First-principles data

Ge2CO6 (C2) / LDA / electron band mass: 0.52 m0
hexagonal diamond Si (P63/mmc), -1.5% biaxial strain in the (0001) plane / GW (G₀W₀@LDA) / calculated E_gap: 1.01 eV; vs lab value: unstrained Si (4-layer polytype, P63/mmc): band gap = 1.2 eV (optical transmission)
Hf2TiSnO8 (Immm) / PW91 / calculated E_gap: 1.95 eV
tetragonal AgCuIn2S4 (No. 82) / MACE-MPA-0 (machine-learned potential) / formation energy from the elements: -0.46 eV atom⁻¹